Calculated properties

[r²SCAN+SOC] CdTl4P4S [R3m, no. 160], under 0.5 GPa pressure: volume = 26.7 Å³ per atom
[hybrid DFT (HSE06)] KNO2 [C2, no. 5]: volume = 18.9 Å³ per atom [measured: KNO2 (Cm): volume 18.41 Å³/atom (diffraction)]
[DFT (r2SCAN)] Ta2NbV3Mn6 [Cmmm, no. 65], (010)-plane biaxial strain: +2%: volume = 13.2 Å³ per atom
[DFT-PBEsol] CaScCu2Si2 [P-3m1, no. 164]: volume = 17.1 Å³ per atom